Computed values

[DFT (r2SCAN)] ordered LiTa2.5Nb0.5O8 (Pc, No. 7): cell volume per atom = 11.4 Å³ per atom
[MACE-MPA-0 (machine-learned potential)] Fe4CoSi (P4/mmm, No. 123): cell volume per atom = 11.4 Å³ per atom
[PET-MAD-S 1.6 (machine-learned potential)] AgBC4P2N2 (Cmm2, No. 35): cell volume per atom = 22.5 Å³ per atom
[DFT (r2SCAN)] CuAl2-type In2Cu: cell volume per atom = 19.6 Å³ per atom
[DFT (r2SCAN)] Fe3Co2 (P4/mmm): cell volume per atom = 11.5 Å³ per atom
[hybrid DFT (HSE06)] Cs2MnCl6 (Fm-3m): cell volume per atom = 31.7 Å³ per atom
[rVV10] alpha-ZrI2: cell volume per atom = 32.7 Å³ per atom [experiment: volume = 31.61 Å³/atom (diffraction)]
[PET-OMat-S+D3(BJ) (machine-learned potential)] WSTe (P63mc, No. 186): cell volume per atom = 20.6 Å³ per atom